Computed values

| Formula | Space group | System | experiment | Theory | Remark | Result |
|---|---|---|---|---|---|---|
| hexagonal TiSi2C3 | No. 186 | - | - | GLLB-SC | - | harmonic average of the effective mass of holes over crystal directions 0.758 mₑ |
| beta-tridymite silica | - | -2% biaxial strain parallel to (11-20) | SiO2 (amorphous): electron mass 0.5 m_e (film, tunnelling effective mass, thermally grown thin oxide, Fowler-Nordheim tunnelling) | PBE+D4 | - | average electron effective mass 0.58 mₑ |
| rhombohedral In3AlSb4 | No. 160 | - | - | MACE-MPA-0 (machine-learned potential) | - | atomic volume 34.5 Å³/atom |
| trigonal TiMoN2 | No. 156 | +2.4% biaxial strain parallel to (0001) | - | DFT-PBE | - | cell parameter a 2.958 Å; unit cell dimension c 21.70 Å; density 6.939 g/cm^3; ⟨d_NN⟩ 2.168 Å; shortest Mo–neighbor distance in the first coordination shell 2.199 Å; maximum first-shell Mo–neighbour separation r_max 2.227 Å |
| orthorhombic HfTi3Si4 | No. 59 | - | - | optB88-vdW | doubtful: it includes the strain energy of another functional's geometry | formation energy -0.44 eV atom⁻¹ |
| Li2TiF6 | P42/mnm | -1.5% biaxial strain in the (001) plane | - | DFT-PBEsol | - | lowest q = 0 optical phonon frequency ν_opt (minus sign if imaginary) 64.10 cm-1 |
| triclinic Al2Ge4O11 | No. 2 | uniaxially strained by -0.5% along [010] | - | rev-vdW-DF2 | - | atomic volume 13.8 Å³/atom |
| TiPS3 | R-3 | -1% biaxial strain in the (0001) plane | - | PBE+D3(BJ) | - | cell parameter a 5.803 Å; unit cell dimension c 18.40 Å; density 3.249 g/cm^3; ⟨d_NN⟩ 2.137 Å; shortest P–neighbor distance in the first coordination shell 2.052 Å; maximum first-shell P–neighbour separation r_max 2.207 Å |
| hexagonal InAlO3 | No. 194 | - | - | HSE06+D3(BJ) | - | calculated E_g^dir 4.102 eV |
| tetragonal Ga2AlPAs2 | No. 119 | - | - | DFT-PBEsol | without LO-TO splitting | highest-frequency Γ mode without LO–TO splitting 387 cm-1 |
| BaBiSe2Br | I4mm | - | - | DFT-PBEsol | - | atomic volume 34.6 Å³/atom |
| cubic cuprous oxide | No. 224 | uniaxially strained by -1.5% along [001] | unstrained Cu2O (Pn-3m): volume 12.96 Å³/atom (diffraction) | PBE+D3(BJ) | - | atomic volume 12.9 Å³/atom |
| trigonal VMoN2 | No. 164 | uniaxial strain ∥ [0001]: +3%, transverse dimensions constant | - | rSCAN | - | D(E) averaged from about 0.2 eV below to about 0.2 eV above E_F 0.503 states/eV per atom; Fermi-surface average of v_F 4.812 10⁵ m/s |
| rhombohedral ScBi2FeO6 | No. 146 | - | - | PET-OMat-S (machine-learned potential) | - | Hill-averaged shear modulus G_H 48.29 GPa; Hill Young's modulus E_H 125.3 GPa; single-crystal elastic constant C11 206.1 GPa; single-crystal elastic constant C12 105.3 GPa; single-crystal elastic constant C13 50.49 GPa; single-crystal elastic constant C33 141.5 GPa |
| rhombohedral CaBe3O8 | No. 148 | - | - | vdW-DF-cx | - | calculated bandgap 2.06 eV |
| Na2KBiF6 | Fm-3m | - | - | DFT-PBEsol | - | average electron effective mass 1.45 mₑ |
| orthorhombic InB2AlP4 | No. 38 | - | - | DFT-PBE | - | atomic volume 17.1 Å³/atom |
| trigonal MgZn2O3 | No. 156 | +0.75% biaxial strain parallel to (10-10) | MgZn2O3 (alloy, P63mc): band gap 3.99 eV (film, optical transmission) | DFT (LDA) | - | calculated bandgap 1.30 eV |
| cubic LiInCo4Se8 | No. 216 | - | - | DFT-PBEsol | - | polycrystalline P-wave velocity 4.474 km s⁻¹; polycrystalline shear wave velocity 2.280 km s⁻¹; Debye temperature from elastic constants 285.1 K |
| TiSSe | - | sheet, +2.4% in-plane uniaxial strain perpendicular to the shortest lattice vector | - | DFT (LDA) | - | calculated bandgap 0.00 eV |
| trigonal W2Mo2S7Te | No. 156 | - | - | PBE+D3(BJ) | - | harmonic average of the effective mass of holes over crystal directions 0.978 mₑ; Hill-averaged shear modulus G_H 46.78 GPa; Hill Young's modulus E_H 112.4 GPa; single-crystal elastic constant C11 230.5 GPa; single-crystal elastic constant C12 49.94 GPa |
| cubic perovskite CsCdF3 | Pm-3m | -2% biaxial strain in the (001) plane | - | HSE06@PBE | - | calculated bandgap 5.28 eV |
| Ga2AlAs2Sb | P3m1 | - | - | DFT-PBEsol | - | single-crystal elastic constant C44 32.42 GPa; ν (Hill average) 0.260; Vickers hardness predicted by an empirical model 5.402 GPa; polycrystalline P-wave velocity 4.743 km s⁻¹; polycrystalline shear wave velocity 2.700 km s⁻¹; Debye temperature from elastic constants 306.8 K |
| orthorhombic In3As2Sb | No. 44 | - | - | DFT-PBE | - | calculated bandgap 0.00 eV |